Crystal, Space group, Case, Functional, Minimum direct G0W0 band gap (r2SCAN starting point) [eV], "Eg,dir − Eg (G0W0 on r2SCAN) [eV]", lab value
orthorhombic inverse perovskite Ca3GeO, Pnma, start: r²SCAN, G0W0@r2SCAN, 0.97, 0.00, "Ca3GeO (Imma): optical gap = 0.8 eV (from a Tauc plot for a direct gap, at room temperature, by diffuse reflectance, on a pressed powder)"
YAG (Y3Al5O12), Ia-3d, start: r²SCAN, G0W0@r2SCAN, 7.42, 0.00, "band gap = 6.5 eV (garnet, 298 K)"
ZnAlAsSe, R3m, start: r²SCAN, G0W0@r2SCAN, 2.85, 0.00, -
orthorhombic NaGe2N3, Cmc2_1, start: r²SCAN, G0W0@r2SCAN, 4.61, 0.15, -
orthorhombic BiScS3, Pnma, start: r²SCAN, G0W0@r2SCAN, 2.45, 0.07, -
tetragonal Zn3BeS4, I-42m, start: r²SCAN, G0W0@r2SCAN, 4.34, 0.00, -
cubic Mg2GeO4, Fd-3m, start: r²SCAN, G0W0@r2SCAN, 6.53, 0.00, "Mg2GeO4 (spinel, Fd-3m): optical gap = 5.1 eV (film, spectroscopic ellipsometry)"
monoclinic InGaSnO5, P2/m, start: r²SCAN, G0W0@r2SCAN, 3.89, 0.01, -